DFT results

According to PBEsol, tetragonal BaS3 (P-421m) (-2% equibiaxial strain in (110)) has a modulus of rigidity (Hill average) of 28.78 GPa, a Hill-averaged Young's modulus of 71.91 GPa, a strain energy of 6.186 meV per atom, an average in-plane stress (σ_xx + σ_yy)/2 (tensile > 0) of -2.106 GPa and a Poisson's ratio (Hill) of 0.249. At the PBEsol level, tetragonal ordered AlAs0.5Sb0.5 (P-4m2) (P = 4 GPa) shows an orientationally averaged effective hole mass (harmonic average) of 0.211 mₑ. According to PBEsol, CsCl-type CuPd has a λ_ep of 0.114 and an electron MFP at 300 K of 27.39 nm. According to HSE06@PBE, tetragonal N2Sr2Zn (I4/mmm) has a calculated band-gap energy of 1.75 eV. According to PBEsol, GaAlN2 (R3m) (at 3 GPa) has a cell volume per atom of 10.8 A^3/atom. According to PBEsol, tetragonal C2HfNTi2 (I4mm) has a mass density of 8.189 g/cm^3, an average nearest-neighbor distance of 2.112 angstrom, an a-axis length of 3.114 angstrom, a lattice parameter c of 13.06 angstrom and a mean Hf-site bond distance (CN = 6) of 2.214 angstrom. According to PBEsol, trigonal ordered GaP0.5As0.5 (P3m1) (constrained to the Al2PAs lattice) has a calculated direct band gap of 0.752 eV. When GaP0.5As0.5 (alloy, F-43m) is measured, the smallest direct gap is 2.04 eV (polycrystal, 1e+17 carriers per cm³, 300 K, electroreflectance). At the PBE+D3 level, zincblende MgSe shows a cell volume per atom of 25.9 A^3/atom. According to PET-OMAD-S (machine-learned potential), half-Heusler AuPbY has a modulus of rigidity (Hill average) of 33.48 GPa, a Hill-averaged Young's modulus of 87.40 GPa, an elastic constant C11 of 110.2 GPa, an elastic constant C12 of 57.20 GPa, an elastic constant C44 of 39.15 GPa and a Poisson's ratio (Hill) of 0.305. At the PBEsol level, rhombohedral Al4AsN3 (R3m) shows a formation energy per atom of -0.98 eV per atom. At the PET-OMAD-S (machine-learned potential) level, scheelite O4SrW shows a cell volume per atom of 14.4 A^3/atom. At the PBEsol level, wurtzite InN (-1.5% equibiaxial strain in (0001)) shows a Debye temperature Θ_D from the average sound velocity of 371.2 K. As measured, unstrained InN (wurtzite, P63mc) has a Debye temperature of 660 K (calorimetric, calorimetry). According to MEAM (force field), L1₁-ordered CuPt (+3% equibiaxial strain in (0001)) has a strain energy of 20.72 meV per atom and an average in-plane stress (σ_xx + σ_yy)/2 (tensile > 0) of 7.346 GPa. According to HSE06, half-Heusler BiNiSc (F-43m) has a calculated band-gap energy of 0.28 eV. At the PBE level, L10 AuCu shows a formation energy per atom of -0.05 eV per atom. Experimentally, it has a formation enthalpy of -18 kJ/mol (at 320 K, by liquid tin solution calorimetry). According to CHGNet 0.3.0 (machine-learned potential), bcc Li has a cell volume per atom of 19.8 A^3/atom. Experimentally, it has a volume of 21.61 Å³/atom (293 K, diffraction). According to PBEsol, tetragonal CdIrSi3 (I4mm) (remark: without LO-TO splitting) has an ω_max(Γ) of 419 cm-1. At the r2SCAN level, hexagonal AuRu (P-6m2) shows a formation energy per atom of 0.55 eV per atom. At the LDA level, tetragonal ordered Sc0.5Al0.5N (P4/mmm) (+1.2% [110] uniaxial strain) shows a cell volume per atom of 9.7 A^3/atom. According to PBEsol, RuO2 (P42/mnm) (+1% uniaxial strain along [001], other dimensions held) has a product of resistivity and electron mean free path along the c direction of 11.44 10⁻¹⁶ Ω m², a strain energy of 1.806 meV per atom and a σ_uniaxial (tensile > 0) of 5.686 GPa. According to HSE06+D3(BJ), trigonal Al3As2P (P3m1) (-2% equibiaxial strain in (10-10)) has a calculated band-gap energy of 1.87 eV. At the PBEsol level, tetragonal O2Rh (P42/mnm) shows a lowest zone-center optical phonon frequency (negative if imaginary) of 148.3 cm-1. At the PBEsol level, trigonal AlGa2Sb3 (P3m1) shows a Debye temperature Θ_D from the average sound velocity of 263.3 K. At the PBEsol level, tetragonal AlB2N3 (I-4m2) (+0.5% equibiaxial strain in (100)) (remark: doubtful) shows an orientationally averaged effective hole mass (harmonic average) of 0.787 mₑ.